Computed values

trigonal RuNb2 (P-3m1, trigonal), under 6 GPa pressure
functional: LDA
cell volume per atom: 15.5 Å^3/atom

ZrCuNi3Ga (R3m)
functional: HSE06
cell volume per atom: 13.0 Å^3/atom

orthorhombic In4RhIrSr2 (Amm2, orthorhombic)
functional: PET-OMat-S (machine-learned potential)
cell volume per atom: 24.8 Å^3/atom

tetragonal InB4P3As2 (I-4m2, tetragonal)
functional: GFN1-xTB (tight binding)
cell volume per atom: 14.6 Å^3/atom

Heusler GaNi2Hf
functional: GGA-PBEsol
cell volume per atom: 13.5 Å^3/atom
measured: volume 13.81 Å³/atom (diffraction)

V2MnFe (Fm-3m)
functional: revTPSS
cell volume per atom: 11.4 Å^3/atom

rhombohedral ordered Sn0.4Si0.6 (R3m, rhombohedral)
functional: rev-vdW-DF2
cell volume per atom: 26.1 Å^3/atom

trigonal Ca2SrAs2 (P-3m1, trigonal)
functional: mBEEF
cell volume per atom: 31.2 Å^3/atom